HSE06 predicts that trigonal Sn$_{2}$Zr$_{4}$CN (space group P$\bar{3}$m1) (remark: doubtful: it includes the strain energy of another functional's geometry) has an E$_{f}$ of -1.06 eV per atom. r2SCAN predicts that a neutral nickel vacancy (next to 8 Al) in tetragonal intermetallic IrPt$_{2}$Ni$_{3}$Al$_{6}$ (space group P4mm) (48-atom simulation cell) has an electronic density of states near the Fermi level (within about 0.4 eV) of 0.353 states/eV per atom. HSE06 gives tetragonal sodium copper carbide NaCuC$_{2}$ (space group P4/mmm) an E$_{f}$ of 0.29 eV per atom. PBEsol predicts that monoclinic intermetallic Mn$_{3}$Pt$_{5}$ (space group P2/m) has an electronic density of states near the Fermi level (within about 0.4 eV) of 0.681 states/eV per atom and a largest atomic spin magnetic moment of 3.619 μ_B. MACE-MPA-0 (machine-learned potential) predicts that a neutral P vacancy (5-fold site) in PaP2 (space group P4/nmm) (24-atom cell, P-rich) has a formation energy E$_{f}$ of 2.82 eV. r2SCAN predicts that the (001) surface of LaSe2 (space group P21/c) (16.8 Å film) has a calculated minimum vertical band gap of 1.271 eV. HSE06 gives a (110) film of Pd4AuCu (about 12 Å thick, with Li for the outermost Au) an electronic density of states near the Fermi level (within about 0.2 eV) of 0.503 states/eV per atom. PBEsol gives monoclinic strontium silver oxide Sr$_{5}$AgO$_{6}$ (space group C2/m) (remark: without LO-TO splitting) a highest-frequency Γ mode without LO–TO splitting of 435 cm-1. LDA gives the (010) surface of CuVO3 (space group Cm) (9.4 Å film) a VBM depth below vacuum of 5.28 eV. mBEEF predicts that monoclinic intermetallic Pt$_{11}$Al$_{5}$ (space group P2/m) has an electronic density of states near the Fermi level (within about 0.4 eV) of 0.334 states/eV per atom. HSE12s predicts that the (100) surface of tetragonal Ti$_{3}$CN$_{2}$ (space group P4/nmm) (t$_{film}$ = 7.5 Å) (remark: doubtful: it includes the strain energy of another functional's geometry) has a surface energy σ of 3.40 J/m². MACE-MPA-0 (machine-learned potential) predicts that the (100) surface of Ba2AgSbO6 (space group I4/m) (8.4 Å film) has a surface energy σ of 0.72 J/m². PET-OMat-S (machine-learned potential) predicts that the (0001) surface of trigonal intermetallic Sc$_{3}$Rh$_{2}$ (space group P$\bar{3}$m1) (t$_{film}$ = 16.6 Å) has a surface energy σ of 0.87 J/m². GAM predicts that the (010) surface of monoclinic SnPbSSe (space group Cm) (t$_{film}$ = 10.6 Å) (remark: doubtful: it includes the strain energy of another functional's geometry) has a surface energy σ of 0.24 J/m². PBEsol gives the neutral hydrogen interstitial in tetragonal Ca$_{2}$K$_{2}$PAs (space group P4mm) (24-atom simulation cell) a M$_{tot}$ per cell of 1 μ_B and a largest atomic spin magnetic moment of 0.212 μ_B. LDA predicts that a neutral calcium self-interstitial in tetragonal intermetallic SrCa$_{3}$Au$_{4}$ (space group P4/mmm) (32-atom simulation cell) has an electronic density of states near the Fermi level (within about 0.4 eV) of 0.625 states/eV per atom. PBEsol gives a neutral zirconium antisite on the scandium site in hexagonal intermetallic ScHf$_{3}$Zr$_{2}$ (space group P$\bar{6}$2m) (48-atom simulation cell) an electronic density of states near the Fermi level (within about 0.4 eV) of 0.902 states/eV per atom. Experimentally, Cu2SO5 (C2/m) has an ordered moment of 0.86 μB (monoclinic dolerophanite, for Cu, 1.5 K, neutron powder diffraction). PBEsol predicts that Cu2SO5 (space group C2/m) has an electronic density of states near the Fermi level (within about 0.4 eV) of 0.332 states/eV per atom, a spin polarisation in the vicinity of the Fermi level of -27.17 % and a largest atomic spin magnetic moment of 0.410 μ_B. r2SCAN+D3(BJ)-ATM gives a neutral tantalum vacancy (site 2 of 2) in rhombohedral tantalum niobium molybdenum selenide Ta$_{2}$Nb$_{2}$MoSe$_{10}$ (space group R3m) (45 atoms per supercell, pure elements as reference) (remark: doubtful: it includes the strain energy of another functional's geometry) a formation energy E$_{f}$ of 4.58 eV. Measurements on bulk Pb0.8Sn0.2S (alloy, Pnma) find a band gap of 1.22 eV (295 K, diffuse reflectance). HISS+SOC gives the (100) surface of tetragonal lead tin sulfide Pb$_{4}$SnS$_{5}$ (space group I4/m) (t$_{film}$ = 4.6 Å) a calculated band gap of 0.84 eV. BEEF-vdW predicts that a slab cut parallel to the (110) plane of intermetallic Ca$_{2}$Pd$_{2}$In$_{3}$ (~8 Å thick, indexed on the ordered crystal's axes, outermost Ca replaced by Ba) (remark: doubtful) has an electronic density of states near the Fermi level (within about 0.2 eV) of 0.574 states/eV per atom. r2SCAN+rVV10 predicts that a sheet of Sn2Pt2SSe7 (space group Cm) (1 layer) (remark: doubtful) has an electron affinity χ of 4.80 eV. r2SCAN predicts that the (100) surface of tetragonal NbSiSb (space group P4/nmm) (t$_{film}$ = 7.3 Å) has an electronic density of states near the Fermi level (within about 0.2 eV) of 0.580 states/eV per atom. PBEsol predicts that a neutral sulfur antisite on the copper site in monoclinic barium thorium copper sulfide Ba$_{2}$ThCu$_{2}$S$_{5}$ (space group C2/m) (30 atoms per supercell, pure elements as reference) has a formation energy E$_{f}$ of 1.61 eV.